Simulation summary

| Compound | Symmetry | System | Theory | Remark | Result | experimental value |
|---|---|---|---|---|---|---|
| In4AlP4Sb | Cm | neutral Al interstitial, 30-atom cell, from the pure elements | PET-OMat-S (machine-learned potential) | - | formation enthalpy 1.70 eV | - |
| ordered FrCl<sub>0.4</sub>I<sub>0.6</sub> | C2/m, No. 12 | - | hybrid DFT (HSE06) | - | mean atomic volume 55.7 Å³/atom | - |
| 14H polytype of I<sub>2</sub>Pb | - | two-dimensional structure, 1 ML | r²SCAN+rVV10 | - | average distance from each atom to its closest neighbor 3.238 angstrom; thickness d from the bottommost to the topmost atom 3.770 angstrom; a-axis length 4.559 angstrom | - |
| ordered In<sub>0.8</sub>Al<sub>0.2</sub>P<sub>0.6</sub>As<sub>0.4</sub> | Cm, No. 8 | Se incorporated on the As sublattice, 1 out of 6 | DFT (PBEsol) | - | substitution energy 0.19 eV | - |
| AgAl<sub>2</sub>Co (100) | I-4m2, No. 119 | film 9.1 angstroms in thickness | DFT (LDA) | doubtful: it includes the strain energy of another functional's geometry | γ<sub>surf</sub> 1.84 J m-2 | - |
| OSn<sub>2</sub>Ti<sub>6</sub> (0001) | P-3m1, No. 164 | film 14.2 angstroms in thickness | DFT (PBEsol) | - | computed energy gap 0.00 eV | - |
| chalcopyrite CdP<sub>2</sub>Sn | - | Se incorporated on the Sn sublattice, 1 out of 8 | hybrid DFT (HSE06) | - | computed largest energy gap near the Fermi level 0.717 eV; computed ε(lowest unoccupied) − ε(highest occupied) 0.717 eV | undoped CdP2Sn (I-42d): band gap 1.17 eV |
| Sc3ZrO | Pm-3m | neutral Zr vacancy, 40-atom cell | DFT (LDA) | - | density of states within about 0.4 eV of the Fermi energy 1.200 states/eV per atom | - |